Computed values

As measured, Si0.5Ge0.5 (alloy, amorphous) has an optical gap of 1.45 eV (film, hydrogenated a-Si,Ge:H, about 50 at.% Ge, glow discharge, Tauc plot). TASK gives ordered Si₀.₅Ge₀.₅ (#95) (+2.4% uniaxial strain along [001]) a calculated band gap of 0.89 eV.

As measured, CoAl (Pm-3m) has a bulk modulus of 162 GPa. r²SCAN predicts that B2 CoAl (Pm-3m) has a bulk modulus of 200 GPa.

vdW-DF-cx gives Li2Ga2SeTe3 (C2) a volume of 28.7 Å³/atom.

PET-MAD-S 1.6 (machine-learned potential) predicts that B3N2P (I-4m2) has a shear modulus (Hill average) of 209.7 GPa, a Young's modulus (Hill average) of 492.2 GPa, an elastic constant C11 of 419.4 GPa, an elastic constant C12 of 70.83 GPa, an elastic constant C13 of 203.4 GPa and an elastic constant C33 of 563.4 GPa.